First-principles data

We ran r2SCAN+rVV10 on C10H26Cl2N6NiO8 (space group P-1) and found that its other spins edge below the valence band top is 0.23 eV and its other spins edge above the conduction band bottom is 0.06 eV.

When HfPd3In2 (space group Cmmm) is calculated with r²SCAN, the interband ε2 (3 eV) is 11 and the interband ε2 (5 eV) is 9.0.

We ran r²SCAN on AuIrLa2Zn4 (space group Amm2) and found that its colour CIELAB (L*) is 79, its colour CIELAB (a*) is 1, its colour CIELAB (b*) is 2 and its colour CIELAB (C*) is 2.

We ran r2SCAN+rVV10 on S2Se2Sn3 (space group C2/m) and found that its mean Bader charge (Sn) is 1.15 e, its mean Bader charge (Se) is -0.79 e and its mean Bader charge (S) is -0.94 e.

We ran r²SCAN on YMgZn (space group P-62m) and found that its interband ε2 (3 eV) is 6.9 and its interband ε2 (5 eV) is 6.2.

We ran r2SCAN+rVV10 shifted to the HSE06 gap on GeHgI2 (space group R3m) and found that its refractive index at 589 nm (across c) is 3.18 and its refractive index at 589 nm (along c) is 3.20.

We ran r²SCAN on BaHgP2O7 (space group P-1) and found that its theoretical band gap is 2.83 eV.

We ran r2SCAN+rVV10 on La4SbSnTe2 (space group P2/m) and found that its bulk modulus is 56 GPa.

When IrPt2B2 (space group C2/m) is calculated with r²SCAN, the theoretical band gap with spin-orbit coupling is 0.00 eV.

When N4NbSc2Zr (space group P2/m) is calculated with r²SCAN, the elastic constant (C46) is 27.0 GPa.

When Ca3Cu2Ge2 (space group Pbcm) is calculated with r²SCAN, the mean Bader basin volume (Ca) is 14.8 Å³, the mean Bader basin volume (Cu) is 20.0 Å³ and the mean Bader basin volume (Ge) is 32.2 Å³.

When MoNaO8S2 (space group P-3) is calculated with r2SCAN+U shifted to the HSE06 gap, the refractive index at 589 nm (across c) is 1.73 and the refractive index at 589 nm (along c) is 1.76.

When Cs2PdCl2F2 (space group Cmmm) is calculated with HSE, the theoretical band gap is 3.47 eV.

When BaS2Sr (space group P4/mmm) is calculated with r2SCAN + SOC, the valence split off energy is 0.16 eV, the valence spin splitting is 0.00 meV, the valence spin splitting coefficient α is 0.00 eV Å, the conduction spin splitting is 0.00 meV and the conduction spin splitting coefficient α is 0.00 eV Å.

We ran r²SCAN on MgRhZn2 (space group P4/mmm) and found that its permittivity at 633 nm (ε1) is -5.3 and its permittivity at 633 nm (ε2) is 6.9.

We ran r²SCAN on Nb5Ta7 (space group Immm) and found that its volume is 18.1 Å³ per atom.

When ErGeIr (space group Pnma) is calculated with r²SCAN, the reflectance (450 nm) is 41 %, the reflectance (550 nm) is 42 %, the reflectance (633 nm) is 42 % and the reflectance (650 nm) is 43 %.

We ran r²SCAN on BaAu2 (space group I41/amd) and found that its interband ε2 (0.5 eV) is 11, its interband ε2 (0.75 eV) is 21, its interband ε2 (1 eV) is 19, its interband ε2 (1.25 eV) is 16, its interband ε2 (1.5 eV) is 13 and its interband ε2 (2 eV) is 16.

We ran r²SCAN on P2Pt8Y (space group C2/m) and found that its mean Bader charge (Y) is 1.95 e, its mean Bader charge (Pt) is -0.34 e and its mean Bader charge (P) is 0.40 e.

When O9V2Zn4 (space group P21) is calculated with r2SCAN shifted to the HSE06 gap, the refractive index at 589 nm (at 20° from a) is 2.09, the refractive index at 589 nm (along b) is 2.12 and the refractive index at 589 nm (at 47° from c) is 2.15.

We ran HSE on SrGeOS2 (space group P212121) and found that its theoretical least direct gap is 4.39 eV and its theoretical band gap with spin-orbit coupling is 4.39 eV. Experiment gives SrGeOS2 (P212121) a band gap of 3.9 eV (298 K, UV-vis diffuse reflectance).

We ran r2SCAN+rVV10 shifted to the HSE06 gap on Rb2PuHCl6 (space group P-1) and found that its onset of direct absorption at 1 per μm is 4.00 eV, its theoretical onset above band gap is 0.35 eV, its onset of direct absorption at 10 per μm is 6.34 eV, its direct absorption at 589 nm is 0.00 per μm and its efficiency of an ideal solar cell 0.5 μm thick by direct absorption is 0.1 %.

We ran r²SCAN on LiRhSnZn (space group F-43m) and found that its formation energy is -0.46 eV per atom.

When GaPtZr (space group P-62m) is calculated with r²SCAN, the mean interband ε2 from 800 to 2500 nm is 18.

We ran r2SCAN+rVV10 on AgI5Rb6 (space group C2/m) and found that its volume is 48.3 Å³ per atom.

We ran r2SCAN+rVV10 on Br3NbTe (space group P2/c) and found that its nearest neighbours (Nb–Br) is 2.55 Å and its nearest neighbours (Te–Te) is 2.69 Å.

When Pt3SnSr2 (space group R-3m) is calculated with r²SCAN, the plasma frequency is 5.07 eV, the rms Fermi velocity is 6.44 ×10⁵ m/s, the resistivity times mean free path is 13.3 ×10⁻¹⁶ Ω m², the lowest plasma frequency is 4.10 eV, the highest plasma frequency is 6.59 eV and the resistivity times mean free path along best axis is 8.55 ×10⁻¹⁶ Ω m².

When SbSc2Se (space group R-3m) is calculated with r²SCAN, the nearest neighbours (Sc–Se) is 2.79 Å and the nearest neighbours (Sc–Sb) is 2.89 Å.

We ran r²SCAN on BaPt4Au8 (space group I4/mmm) and found that its states at the Fermi level is 0.46 per eV per atom.

When Rb5KBr6 (space group C2/m) is calculated with r2SCAN+rVV10, the electron density of states mass is 0.38 m_e, the effective density of conduction states at 300 K is 5.9e+18 per cm³, the distance to the next conduction band is 1.84 eV, the hole mass is 3.2 m_e, the hole density of states mass is 6.3 m_e and the effective density of valence states at 300 K is 3.9e+20 per cm³.

When Ce4MnBr5 (space group C2/m) is calculated with r2SCAN+rVV10, the electron density of states mass is 5.4 m_e, the effective density of conduction states at 300 K is 3.1e+20 per cm³, the distance to the next conduction band of its spin is 0.02 eV, the hole mass is 7.1 m_e, the hole density of states mass is 7.6 m_e and the effective density of valence states at 300 K is 5.2e+20 per cm³.

We ran r²SCAN on Y2Sc (space group I4/mmm) and found that its states at the Fermi level is 1.06 per eV per atom.